DFT results

Measurements on CaTiO3 (perovskite, Pnma) find a band gap of 3.5 eV (approximate).
Task: estimate the HSE06 result for calcium titanate (R-3).
Answer: calculated bandgap 5.47 eV

Experimentally, TlBiSe2 (R-3m) has a thermal conductivity of 1.1 W/(m K) (300 K, less the electrons' part).
Task: estimate the Boltzmann equation in r²SCAN+rVV10 result for thallium bismuth selenide (R-3m).
Answer: relative coherence contribution to the lattice thermal conductivity at 300 K (BTE, r2SCAN) 13.37 %, lattice thermal conductivity anisotropy ratio κ_max/κ_min at 300 K (BTE, r2SCAN) 1.27, smallest principal value of the lattice thermal conductivity tensor at 300 K from the Boltzmann transport equation with r²SCAN 0.93 W/m-K, r2SCAN BTE mode-averaged phonon linewidth normalized by frequency at 300 K 6.42 % and BTE-calculated mean phonon thermal conductivity κ_ph at 300 K using the r²SCAN functional 1.09 W/m-K

Task: estimate the r²SCAN+rVV10 result for the (201) surface of As2Se2S (C2/m).
Answer: E_surf 0.20 J m-2

Q: What does r²SCAN with spin-orbit coupling, by independent particles and with the shift to HSE06's gap give for Bi12TiO20 (I23) (gap: HSE06, wavelength: 633, thickness: 500)?
A: The polarization anisotropy of the absorption onset with spin-orbit coupling is 0.00 eV, the optical absorption coefficient at 633 nm including spin-orbit coupling is 0 per μm, the maximum theoretical photovoltaic efficiency of a 500 nm thick absorber layer including spin-orbit coupling is 1.1 %, the independent-particle electronic dielectric constant ε_∞ with SOC is 5.68 and the Abbe number including spin–orbit coupling is 14.9.

Task: estimate the r²SCAN, from the optical spectrum result for HfTaC2 (R-3m).
Answer: free-carrier plasma energy 6.44 eV

Task: estimate the PBEsol result for Y4Pd3Ga16 (P4/mmm) (wavelength: 633, thickness: 10).
Answer: b* value 0.0, C* 0.0, solar absorptance of a flat surface 35 %, visible light transmittance of a film 10 nm thick 14 %, spectral bandwidth of optical hyperbolicity 0.00 eV and polarization contrast in reflectance at 633 nm 3 points

Task: estimate the Slack's formula on r²SCAN's elastic constants result for CsCuO2 (Cmcm).
Answer: lattice thermal conductivity at 300 K from the Slack model 0.6 W/m-K

Experiment gives CaSiO3 (C2/c) a bulk modulus of 81 GPa (single crystal, single-crystal XRD in diamond anvil cell to 10 GPa).
Q: What does r²SCAN+rVV10 give for two-layer pseudowollastonite (calcium metasilicate)?
A: The bulk modulus is 93 GPa.

Q: What does r²SCAN+rVV10 give for a (2 2 -1)-oriented AgPS3 surface (C2/m) (remark: perhaps lowered by a distortion)?
A: The E_surf is 0.28 J m-2.

Task: estimate the r²SCAN+U result for CuV5O12 (C2/m).
Answer: calculated E_P at the smallest direct gap 0.06 eV, calculated optical absorption edge minus bandgap 0.16 eV, Δn(589 nm) 1.072 and refractive index at a wavelength of 589 nm 3.30

Q: What does r²SCAN+rVV10 give for In2Sn5Bi2 (C2/m)?
A: The enthalpy of formation is 0.14 eV atom⁻¹.

Task: estimate the r²SCAN result for BaZr2O5 (C2/m).
Answer: theoretical density 5.44 g/cm3, energy above the convex hull of competing phases 88 meV per atom and atomization energy per atom 7.02 eV atom⁻¹

Q: What does r²SCAN with the gap of VASP's r²SCAN+rVV10, with independent particles give for GaCrSe3 (Pnma) (gap: own, wavelength: 365, period: 100, width: 30, height: 150)?
A: The film refractive index at 365 nm is 3.09 and the extinction coefficient k of the film at 365 nm is 1.18.

Q: What does r²SCAN+U give for Na2Ni3O5 (P-1)?
A: The bulk modulus is 115 GPa.

Task: estimate the r²SCAN result for the (111) surface of TaFeAs (Pnma).
Answer: E_surf 1.31 J m-2

Q: What does r²SCAN give for MoSi2-type Hf2Cu (I4/mmm)?
A: The bulk modulus is 127 GPa.